Simulation summary

## Ba2SrTi3O9 [Cmmm, orthorhombic], P = 20 GPa
DFT-PBEsol results
volume: 11 Å³ per atom

## GaP, biaxial ε∥ = +0.8%, (001) plane
GFN1-xTB (tight binding) results
volume: 23 Å³ per atom
observed: unstrained GaP (F-43m): volume 20.24 Å³/atom (diffraction)

## TiO2 [P42/nmc], at 10 GPa
GFN1-xTB (tight binding) results
volume: 9 Å³ per atom
observed: TiO2 (P42/mnm) at ambient pressure: volume 10.39 Å³/atom (diffraction)

## TiNbCSi [R3m, rhombohedral], P = 2.5 GPa
DFT-PBE results
volume: 13 Å³ per atom